DFT results

BaSrHfSnO₆ (2 1 1) surface [F-43m]
functional: r2SCAN meta-GGA
surface energy: 1.56 J/m2

Ni-In-Al compound Ni₅InAl₄ [P4/mmm]
functional: r2SCAN meta-GGA
density: 6.91 g/cm³
energy above competing phases: 28 meV/atom
cohesive energy: 4.56 eV/atom
states at Fermi level: 0.42 per eV per atom

LaRu4Sb12 [Im-3]
functional: r2SCAN meta-GGA
volume: 23.9 Å³/atom

perovskite YCrO₃
functional: HSE06 hybrid DFT
magnetic moment: 0.00 μB/atom

NdPt3Al2 [P6/mmm], (20-21) surface
functional: r2SCAN meta-GGA
surface energy: 1.53 J/m2

silver cadmium aluminum telluride AgCd₂AlTe₄ [I-42m]
functional: the study of doping limits (r2SCAN, against HSE06's band edges)
n-type doping limit below the conduction-band bottom: 0.48 eV
p-type doping limit above the valence-band top: 0.34 eV

hafnium sulfide HfS₂ [R-3m]
functional: the study of doping limits (r2SCAN+rVV10, against HSE06's band edges)
n-type doping limit below the conduction-band bottom: -1.08 eV
p-type doping limit above the valence-band top: 0.63 eV

LaYO2(O2) [Cm]
functional: r2SCAN meta-GGA
electronic permittivity by r2SCAN: 4.04

BiGeTe3 [P-31m]
functional: vdW-DF-cx
magnetic moment: 0.00 μB/atom

beryllium aluminum oxide BeAl₂O₄ [Pnma]
functional: r2SCAN+rVV10
volume: 8.1 Å³/atom
measured: volume 8.14 Å³/atom (diffraction)

Zn₃SeS₂ [Cc]
functional: r2SCAN meta-GGA
calculated band gap: 2.36 eV

barium tin oxide Ba₄Sn₃O₁₀ [Cmce]
functional: DD-r2SCANH with spin-orbit coupling
calculated band gap: 5.95 eV

gallium tin telluride Ga₂SnTe [I-42d], Zn dopant on a Ga site
functional: r2SCAN, against HSE06's band edges
defect's deepest level, from the nearer band edge: 0.04 eV
dopant acceptor level above the valence-band top: 0.04 eV

La10S19 [P42/n]
functional: r2SCAN+rVV10
formation energy: -2.25 eV/atom

GaBP2 [I-42d]
functional: r2SCAN meta-GGA
bulk modulus: 121 GPa

cobalt ludwigite (Co₃O₂(BO₃))
functional: r2SCAN+U
bulk modulus: 189 GPa